Computed values

With GGA-PBEsol, we obtain for Co in Fm-3m an elastic constant C12 of 196.2 GPa, an elastic constant C44 of 163.2 GPa and a largest spin moment on one atom of 1.630 μB. Experimentally, it has a C12 of 160 GPa (298 K) and a C44 of 92 GPa (298 K). Experimentally, Co (cubic close-packed (fcc), nanocrystalline, Fm-3m) has an ordered moment of 1.8 μB (film, 21.6 nm, for Co, 300 K, SQUID magnetometry). With GGA-PBEsol, we obtain for bcc Fe in Im$\bar{3}$m, no. 229 (remark: doubtful) an elastic constant C12 of 173.7 GPa. Experiment gives Fe (Im-3m) a C12 of 140 GPa (α, 298 K).